Q: What does HSE06 give for CoAuS2 (R-3m, No. 166)?
A: The theoretical band gap is 1.3 eV.

Task: estimate the LDA result for the (0 0 1) SnGe2 surface (I4_1/amd, No. 141) (13.5 Å thick hydrogen-passivated film).
Answer: theoretical band gap 0.5 eV

Q: What does HSE06 give for the (1 1 0) AgAu8 surface (I4/mmm, No. 139) (6.1 Å thick film)?
A: The theoretical band gap is 0.0 eV.

Task: estimate the HSE06 result for ordered Al0.625Ga0.375P0.25Sb0.75 (Pm, No. 6).
Answer: theoretical band gap 0.4 eV

Task: estimate the HSE06 result for ordered Ti2Pt2Al0.5In0.5Sb (I-4, No. 82).
Answer: theoretical band gap 1.4 eV

Q: What does HISS give for the (0 1 0) Zn3BeSeTe3 surface (Cm, No. 8) (8.3 Å thick film)?
A: The theoretical band gap is 3.2 eV.

Q: What does HSE06 give for the (0 0 1) ordered PbS0.5Se0.5 surface (P4/nmm, No. 129) (12.3 Å thick film)?
A: The theoretical band gap is 1.6 eV.
In the lab, bulk PbS0.5Se0.5 (alloy, Fm-3m) shows a band gap of 0.33 eV (300 K).

Q: What does AM05 give for Ga2In3MgO8 (Imm2, No. 44)?
A: The theoretical band gap is 0.0 eV.

Task: estimate the PBEsol result for the (100) surface of orthorhombic BeSiN2 (Pna21) (5.0 Å film).
Answer: theoretical band gap 3.0 eV

Q: What does HSE06 give for Li3YAs2 (P-3m1)?
A: The theoretical band gap is 0.6 eV.

Q: What does HSE06 give for the (11-20) ordered In0.2Ga0.8P0.2As0.8 surface (R3m, No. 160) (8.1 Å thick film)?
A: The theoretical band gap is 1.7 eV.

Task: estimate the MS-PBEl result for the (001) surface of YbAu3 (Pmmn) (10.4 Å film) (remark: 4f levels left out).
Answer: theoretical band gap 0.0 eV

Task: estimate the r²SCAN result for Cu2ZnGeSe4 (CZGSe) (Fmm2, No. 42) (remark: doubtful: the gap is so narrow that the bands may be crossed or inverted).
Answer: theoretical band gap 0.1 eV
As measured, Cu2ZnGeSe4 (I-4) has a band gap of 1.38 eV (powder, diffuse reflectance).

Q: What does HSE06 give for a (101)-oriented film of RhNb (roughly 11 Å in thickness, outermost Nb sites occupied by Ta)?
A: The theoretical band gap is 0.0 eV.

Q: What does r2SCAN+D3(BJ) give for Hg6As3PCl4 (P1)?
A: The theoretical band gap is 1.1 eV.

Q: What does HSE06+D3(BJ) give for a two-dimensional structure of RhTeBr (P3m1, No. 156) (2-layer stack)?
A: The theoretical band gap is 1.5 eV.

Q: What does HSE03 give for a (110) film of Hf3RhCu2 (about 9 Å thick ({110} on the underlying cubic axes), with Au for the outermost Cu)?
A: The theoretical band gap is 0.0 eV.

Q: What does PBEsol give for the (10-10) Al4CuNi surface (P-3m1, No. 164) (9.8 Å thick film)?
A: The theoretical band gap is 0.0 eV.

Q: What does HISS give for a (100)-oriented film of Co2CaSi2 (roughly 10 Å in thickness, outermost Co sites occupied by Ni)?
A: The theoretical band gap is 0.0 eV.

Task: estimate the r2SCAN-L result for Ga2Al2Ti2CdLi (Fmm2, No. 42).
Answer: theoretical band gap 0.0 eV

Q: What does LDA give for the (0 0 1) ZnRhMg surface (I4/mmm, No. 139) (13.6 Å thick film)?
A: The theoretical band gap is 0.0 eV.

Task: estimate the HSE12s result for the (11-20) GaZn2Sc3 surface (P-3m1, No. 164) (7.0 Å thick film).
Answer: theoretical band gap 0.0 eV

Task: estimate the PBEsol result for the (0001) Au2Sb surface (P6_3/mmc, No. 194) (17.1 Å thick film).
Answer: theoretical band gap 0.0 eV

Task: estimate the HSEsol result for a (110)-oriented film of RhIrW2 (ca. 8 Å thick).
Answer: theoretical band gap 0.0 eV

Task: estimate the PBEsol+DMFT result for Ga2InMgRu8Fe4 (I4/mmm, No. 139).
Answer: theoretical band gap 0.0 eV

Task: estimate the HSE06 result for the (1 0 0) RuMg3 surface (I4/mmm, No. 139) (4.1 Å thick film).
Answer: theoretical band gap 0.0 eV

Task: estimate the HSE06 result for the (1 0 0) AuLaN surface (P4/nmm, No. 129) (9.1 Å thick film).
Answer: theoretical band gap 0.0 eV

Task: estimate the PBEsol result for the (1 0 0) orthorhombic bismuth fluoride surface (9.8 Å thick film).
Answer: theoretical band gap 4.4 eV

Task: estimate the LDA result for the (100) surface of BaMg2AuAg (I4mm) (6.7 Å film).
Answer: theoretical band gap 0.0 eV

Q: What does HSE06 give for MoPt4 (I4/m)?
A: The theoretical band gap is 0.0 eV.

Task: estimate the HSE06 result for the (1 1 0) Ba2CdAsBi surface (Cmc2_1, No. 36) (18.3 Å thick film).
Answer: theoretical band gap 0.8 eV

Q: What does r²SCAN give for BiNa2Fr (Pmmn, No. 59) (remark: doubtful: the gap is so narrow that the bands may be crossed or inverted)?
A: The theoretical band gap is 0.1 eV.